Calculated properties

* CdZnSn2Sb4 (I-4): MACE-MPA-0 (machine-learned potential) E_f -0.04 eV per atom
* wurtzite CdSe (P63mc), +3% uniaxial strain along [0001]: bond-order (force field) strain energy per atom 5.352 meV per atom, uniaxial stress (+ tensile, − compressive) 2.089 GPa
* CNbSiSn (P3m1, no. 156): PET-MAD-S 1.6 (machine-learned potential) cell volume per atom 17.5 A^3/atom
* P4Sb2Zn3 (P-43m, no. 215): PBEsol E_f 0.21 eV per atom
* ReMoS2Se2 (P3m1): LDA DOS at the Fermi level 0.505 states/eV per atom
* Mo2SSe3 (Pmn2_1, no. 31), -2.4% biaxial strain in the (001) plane, other dimensions held: GFN1-xTB (tight binding) (remark: doubtful: it relaxed to a cell whose proportions differ from the given one's by over 8%) effective mass of electrons 0.86 mₑ
* hexagonal zinc metatitanate, +0.8% uniaxial strain along [11-20]: vdW-DF theoretical Eg (direct) 3.136 eV; vs experimental value: unstrained ZnTiO3 (R-3): band gap = 3.1 eV
* AgCuO (Cmcm), -3% biaxial strain in the (100) plane: PET-OMat-S (machine-learned potential) strain energy per atom 5.477 meV per atom, mean in-plane stress (negative in compression) -2.241 GPa
* CdZn2SeTe2 (P3m1): PBE E_f -0.49 eV per atom
* Mn3InC (Pm-3m), spins ferromagnetic: PW91 magnetization M 1.16 μB/atom
* Al3GaN4 (P3m1, no. 156), -0.8% uniaxial strain along [0001]: LAK cell volume per atom 10.7 A^3/atom
* CeZn5 (P6/mmm, no. 191): RPBE+D3 largest local magnetic moment (spin contribution) 0.677 Bohr magnetons
* InAuO (Cmme), at 9 GPa: PBE mean density of states in a window of roughly ±0.2 eV centred on EF 0.120 states/eV per atom
* MoS4Zr (P-6m2, no. 187), -0.8% uniaxial strain along [0001]: PBE+D3(BJ) ⟨ε⊥⟩ 0.037 %
* Bi5S9Sb, 2D sheet, +2% biaxial strain in its plane: PBE IP 6.24 eV
* ClIn2Sb (Pmn2_1, no. 31), -1% uniaxial strain along [010]: PBEsol largest In–ligand distance in the first coordination shell 3.199 angstrom, ⟨ε⊥⟩ 0.269 %
* CHfMo (P31m, no. 157): PBEsol a-axis lattice constant 5.379 angstrom, cell length c 4.927 angstrom, crystal density 11.56 g/cc, average nearest-neighbor distance ⟨dNN⟩ 2.156 angstrom
* HfO6Pb2Zr (R3m, no. 160), at 1.5 GPa: SevenNet-0 (machine-learned potential) cell volume per atom 14.8 A^3/atom
* C2HfNZr2 (P3m1, no. 156): PBEsol E_f -1.34 eV per atom
* NbSi4TaTi2 (Pmmm, no. 47), at 2.5 GPa: vdW-DF-cx mean density of states in a window of roughly ±0.2 eV centred on EF 0.533 states/eV per atom
* Pb2SSe2Sn2Te (P4/mmm, no. 123), +1.5% biaxial strain in the (100) plane: r2SCAN cell length c 37.42 angstrom, crystal density 6.768 g/cc, average nearest-neighbor distance ⟨dNN⟩ 2.991 angstrom, largest Pb–ligand distance in the first coordination shell 3.351 angstrom, (100) out-of-plane strain -1.014 %
* magnesium titanate (P4mm, no. 99): GLLB-SC theoretical band gap Eg 5.19 eV; vs experimental value: MgTiO3 (geikielite, R-3): band gap = 3.7 eV
* GaPbTi6 (P-6m2, no. 187): PET-OMat-S (machine-learned potential) cell volume per atom 17.6 A^3/atom
* MgTe3Zn2 (P3m1, no. 156): HSE06@PBE theoretical band gap Eg 2.12 eV
* MAX-phase CGaMo2: PBEsol a-axis lattice constant 3.036 angstrom, cell length c 13.07 angstrom, crystal density 8.713 g/cc, average nearest-neighbor distance ⟨dNN⟩ 2.262 angstrom, shortest Ga–neighbor distance in the first coordination shell 2.740 angstrom, largest Ga–ligand distance in the first coordination shell 3.036 angstrom; vs experimental value: a = 3.01, c = 13.18 Å (powder), density = 8.79 g/cm³ (theoretical density from lattice parameters)
* Hg4MgSeTe4 (I-4, no. 82), +1.5% uniaxial strain along [110]: r2SCAN strain energy per atom 0.717 meV per atom, uniaxial stress (+ tensile, − compressive) 0.465 GPa
* Mo2Ni3P (P63/mmc): r2SCAN theoretical band gap Eg 0.00 eV
* Al2AsP (R-3m, no. 166): TPSS (remark: doubtful: it includes the strain energy of another functional's geometry) E_f -0.30 eV per atom
* HfSe8TaZr2 (C2/m, no. 12): rev-vdW-DF2 (remark: doubtful) mean density of states in a window of roughly ±0.4 eV centred on EF 0.280 states/eV per atom
* BiS3Sb, 2D sheet: BLYP IP 5.99 eV
* AuGaTe2 (P3m1, no. 156), +1% biaxial strain in the (0001) plane: LDA (0001) out-of-plane strain -0.794 %
* Mg2GeSiO6 (R3), +1% biaxial strain in the (0001) plane, other dimensions held: r2SCAN effective mass of electrons 0.41 mₑ